First-principles data

Cl4CuI2Sr2 (I4/mmm, no. 139) was studied in r²SCAN (remark: doubtful), where its lattice parameter a equals 7.924 Å, its c equals 9.486 Å, its shortest bond length from Cl to its first coordination sphere equals 2.374 Å and its maximum distance from Cl to its first-shell neighbors equals 2.374 Å. Within GGA-PBEsol, LaOS (Cmce, no. 64) (-0.75% biaxial strain parallel to (001)) is found to have an average volume per atom of 19 Å³/atom. In the lab, unstrained LaOS (Cmce) shows a volume of 19.43 Å³/atom (diffraction). Within GGA-PBEsol, CdTe (-0.5% [111] uniaxial strain) is found to have a calculated E_g (direct) of 0.629 eV. Experimentally, unstrained CdTe (zincblende, F-43m) has a band gap of 1.43 eV (298 K). Within GGA-PBEsol, HfTi3Si2Ge2 (Pm) (-0.75% biaxial strain in the (001) plane) is found to have a calculated band gap E_g of 0.0 eV. GaAl3N4 (Pm) (+2.4% uniaxial strain along [100]) was studied in GGA-PBEsol, where its maximum distance from N to its first-shell neighbors equals 1.961 Å and its average transverse strain equals -0.585 %. Within r²SCAN, ordered AlAs0.75Sb0.25 (R3m, no. 160) (pressurized to 8 GPa) is found to have an effective mass of electrons of 0.31 m0. Within GGA-PBE, CoNi2Si6 (I4/mmm, no. 139) is found to have a density of states within about 0.2 eV of the Fermi energy of 0.172 states/eV per atom. Within LDA, Mo2N3Zr (P6322, no. 182) is found to have a density of states within about 0.4 eV of the Fermi energy of 0.402 states/eV per atom, a shear modulus (VRH average) of 173.2 GPa, a polycrystalline Young's modulus (Hill) of 444.9 GPa, an elastic tensor component C11 of 488.3 GPa, an elastic tensor component C12 of 275.3 GPa and an elastic tensor component C13 of 202.1 GPa. Within GGA-PBE, Pb2MnHgO4 (P4/mmm) is found to have a maximum spin magnetic moment on a single atom of 2.559 μB. MgHgZnTe3 (Imm2) (-1% uniaxial strain along [010]) was studied in GGA-PBEsol, where its m_h* (harmonic average over directions) equals 0.173 m0, its energy difference ΔE with respect to the unstrained lattice equals 0.485 meV/atom and its uniaxial stress (tension positive) equals -0.455 GPa. In4SSe2Te (P3m1, no. 156) was studied in PET-MAD-S 1.6+D3(BJ) (machine-learned potential) (remark: without LO-TO splitting), where its top zone-centre optical mode equals 259 1/cm. Within GGA-PBEsol, Cd2MgS4Zn (P3m1, no. 156) is found to have a m_h* (harmonic average over directions) of 0.431 m0, a shear modulus (VRH average) of 19.50 GPa, a polycrystalline Young's modulus (Hill) of 53.06 GPa, an elastic tensor component C11 of 88.92 GPa and an elastic tensor component C12 of 51.48 GPa.